First-principles data

According to PET-OMAD-S (machine-learned potential), WMo₄ intermetallic (Fmmm, No. 69) has a mean atomic volume of 15.4 A^3/atom. At the PET-MAD-S 1.6 (machine-learned potential) level, zincblende mercury(II) selenide (F-43m, No. 216) shows a mean atomic volume of 29.8 A^3/atom. In experiments on it, the volume is 27.98 Å³/atom (diffraction). According to PET-MAD-S 1.6 (machine-learned potential), zincblende SiGe has a mean atomic volume of 21.4 A^3/atom. According to DFT (r2SCAN), Mg2 N4 Si1 Sn1 (Pm, No. 6) has a mean atomic volume of 12.4 A^3/atom. According to DFT-LDA, MnBiSe2I (C2/m) has a mean atomic volume of 25.9 A^3/atom. At the SevenNet-0+D3(BJ) (machine-learned potential) level, bismuth tellurium chloride (BiTeCl) (P6₃mc, No. 186) shows a mean atomic volume of 32.5 A^3/atom. At the rigid-ion Morse (force field) level, the manganese nickel oxide MnNiO₂ (P4/mmm, No. 123) (remark: not the ground state) shows a mean atomic volume of 10.0 A^3/atom. According to DFT (PBEsol), Al1 As2 Ga1 In4 Li8 (C2/m, No. 12) has a mean atomic volume of 17.3 A^3/atom.